First-principles data

MgHg3Se2Te2 (space group #35) / r²SCAN / lattice parameter along the a axis: 8.974 Å / length of lattice vector b: 8.983 Å / c lattice constant: 6.309 Å / density ρ: 6.786 g/cm3 / average nearest-neighbor distance: 2.685 Å
Ta-Nb-W-Ru compound Ta2NbWRu2 (space group #65), under 15 GPa / r²SCAN / lattice parameter along the a axis: 4.392 Å / length of lattice vector b: 13.31 Å / c lattice constant: 3.131 Å / density ρ: 15.25 g/cm3 / average nearest-neighbor distance: 2.695 Å / shortest Ta–neighbor distance in the first coordination shell: 2.694 Å
Rb3Al2GaBi3H3 (space group #146), +3% uniaxial deformation along [1-100] / HSE06 / lattice parameter along the a axis: 7.975 Å / c lattice constant: 19.11 Å / density ρ: 4.880 g/cm3 / average nearest-neighbor distance: 2.216 Å / average transverse strain: -0.858 %
ordered Cd0.625Hg0.375S (space group #156), (0001) plane strained biaxially by -1% / HSE06 / lattice parameter along the a axis: 4.137 Å / c lattice constant: 27.42 Å / density ρ: 5.805 g/cm3 / average nearest-neighbor distance: 2.543 Å / shortest Cd–neighbor distance in the first coordination shell: 2.537 Å / longest Cd–X distance (X = first-shell neighbor): 2.552 Å
scandium zinc tin oxide (Sc2ZnSnO6) (space group #146) / r²SCAN / lattice parameter along the a axis: 5.305 Å / c lattice constant: 14.27 Å / density ρ: 5.300 g/cm3 / average nearest-neighbor distance: 2.035 Å
beta-NaS, (0001) plane strained biaxially by +1% / PBEsol / lattice parameter along the a axis: 4.501 Å / c lattice constant: 9.991 Å / density ρ: 2.086 g/cm3 / average nearest-neighbor distance: 2.522 Å / shortest S–neighbor distance in the first coordination shell: 2.158 Å / longest S–X distance (X = first-shell neighbor): 2.158 Å [experiment: unstrained NaS (β, Li2O2 type, P63/mmc): density 2.05 g/cm³; unstrained NaS (P63/mmc): a = 4.494, c = 10.228 Å (X-ray rotation and powder photographs)]
Ga2Al3As2Sb3 (space group #160), under 1.5 GPa / HSE06 / lattice parameter along the a axis: 4.183 Å / c lattice constant: 51.41 Å / density ρ: 4.703 g/cm3 / average nearest-neighbor distance: 2.524 Å / mean As-site bond distance (CN = 4): 2.503 Å
Ni-Zn-Al compound NiZn2Al6 (space group #189) / r²SCAN / lattice parameter along the a axis: 6.965 Å / c lattice constant: 3.192 Å / density ρ: 4.351 g/cm3 / average nearest-neighbor distance: 2.517 Å
SrC2-I / HSE06 / lattice parameter along the a axis: 4.111 Å / c lattice constant: 6.795 Å / density ρ: 3.229 g/cm3 / average nearest-neighbor distance: 1.758 Å / shortest C–neighbor distance in the first coordination shell: 1.252 Å / longest C–X distance (X = first-shell neighbor): 1.252 Å [experiment: a = 4.11 Å, density 3.19 g/cm³ (pycnometry)]
InAl4As4Sb (space group #44) / r²SCAN / lattice parameter along the a axis: 4.145 Å / length of lattice vector b: 4.145 Å / c lattice constant: 29.30 Å / density ρ: 4.250 g/cm3 / average nearest-neighbor distance: 2.510 Å
CdZn2PBr3 (space group Pm) / r²SCAN / lattice parameter along the a axis: 6.902 Å / length of lattice vector b: 4.069 Å / c lattice constant: 6.930 Å / density ρ: 4.384 g/cm3 / average nearest-neighbor distance: 2.419 Å / ∠(a, c) of the conventional cell: 90.16 degrees
thorium oxide (ThO2) (space group #225) / r²SCAN / lattice parameter along the a axis: 5.602 Å / density ρ: 9.973 g/cm3 / average nearest-neighbor distance: 2.426 Å / shortest Th–neighbor distance in the first coordination shell: 2.426 Å / longest Th–X distance (X = first-shell neighbor): 2.426 Å [experiment: a = 5.6 Å, density 9.86 g/cm³ (298 K)]
yttrium zirconium phosphide (Y2ZrP3) (space group #139), (001) plane strained biaxially by -1% / r²SCAN / lattice parameter along the a axis: 3.881 Å / c lattice constant: 16.61 Å / density ρ: 4.806 g/cm3 / average nearest-neighbor distance: 2.714 Å / shortest Zr–neighbor distance in the first coordination shell: 2.684 Å / longest Zr–X distance (X = first-shell neighbor): 2.744 Å
sodium yttrium silver selenide (NaY2AgSe4) (space group #10), -3% uniaxial deformation along [010] / HSE06 / lattice parameter along the a axis: 7.246 Å / length of lattice vector b: 4.004 Å / c lattice constant: 7.187 Å / density ρ: 5.269 g/cm3 / average nearest-neighbor distance: 2.870 Å / shortest Se–neighbor distance in the first coordination shell: 2.836 Å
Mo2SSeTe2 (space group #160) / rVV10 / lattice parameter along the a axis: 3.444 Å / c lattice constant: 40.05 Å / density ρ: 6.757 g/cm3 / average nearest-neighbor distance: 2.601 Å
Zr4N (space group Pm-3m) / r²SCAN / lattice parameter along the a axis: 4.563 Å / density ρ: 6.621 g/cm3 / average nearest-neighbor distance: 2.471 Å
Si (space group Ia-3), +2.4% uniaxial strain along [111] / r²SCAN / lattice parameter along the a axis: 6.679 Å / density ρ: 2.506 g/cm3 / average nearest-neighbor distance: 2.322 Å / shortest Si–neighbor distance in the first coordination shell: 2.319 Å / longest Si–X distance (X = first-shell neighbor): 2.418 Å / average transverse strain: -0.407 % [experiment: Si (Si-III (BC8), Ia-3): a = 6.636 Å (metastable, recovered to ambient pressure); Si (Si-III (gamma), cubic, Ia-3): density 2.559 g/cm³ (metastable, after pressure release)]
Mg-Y-Sc-Pt compound MgYScPt2 (space group #119) / r²SCAN / lattice parameter along the a axis: 4.126 Å / c lattice constant: 12.19 Å / density ρ: 8.776 g/cm3 / average nearest-neighbor distance: 2.777 Å
NS2O (space group P-1), at 2 GPa / r2SCAN+D3(BJ) / lattice parameter along the a axis: 3.863 Å / length of lattice vector b: 7.540 Å / c lattice constant: 9.979 Å / density ρ: 2.394 g/cm3 / average nearest-neighbor distance: 1.534 Å / shortest O–neighbor distance in the first coordination shell: 1.467 Å
Pt-Ni-Al compound Pt2NiAl3 (space group #160), (11-20) plane strained biaxially by +0.5% / r²SCAN / lattice parameter along the a axis: 4.054 Å / c lattice constant: 20.98 Å / density ρ: 8.896 g/cm3 / average nearest-neighbor distance: 2.502 Å / shortest Pt–neighbor distance in the first coordination shell: 2.479 Å / longest Pt–X distance (X = first-shell neighbor): 2.606 Å
GaBNAs (space group P-6m2), at 1 GPa / HSE06+D3 / lattice parameter along the a axis: 3.262 Å / density ρ: 4.413 g/cm3 / average nearest-neighbor distance: 1.883 Å / shortest As–neighbor distance in the first coordination shell: 1.883 Å / longest As–X distance (X = first-shell neighbor): 1.883 Å / relative volume variation: -4.558 %
Ga4AlPAs4 (space group #160) / r²SCAN / lattice parameter along the a axis: 3.979 Å / c lattice constant: 48.72 Å / density ρ: 4.746 g/cm3 / average nearest-neighbor distance: 2.426 Å
R-phase BiFeO3 / HSE06 / lattice parameter along the a axis: 5.577 Å / c lattice constant: 13.98 Å / density ρ: 8.276 g/cm3 / average nearest-neighbor distance: 2.002 Å / shortest Bi–neighbor distance in the first coordination shell: 2.234 Å / longest Bi–X distance (X = first-shell neighbor): 2.552 Å [experiment: a = 5.58, c = 13.874 Å (rhombohedral R3c, powder, XRD Rietveld), density 8.37 g/cm³]
Na2CaHfTe4 (space group P2/m), -2.4% biaxial strain in the (001) plane / HSE06 / lattice parameter along the a axis: 7.431 Å / length of lattice vector b: 4.199 Å / c lattice constant: 7.962 Å / density ρ: 5.412 g/cm3 / average nearest-neighbor distance: 3.002 Å / shortest Te–neighbor distance in the first coordination shell: 2.885 Å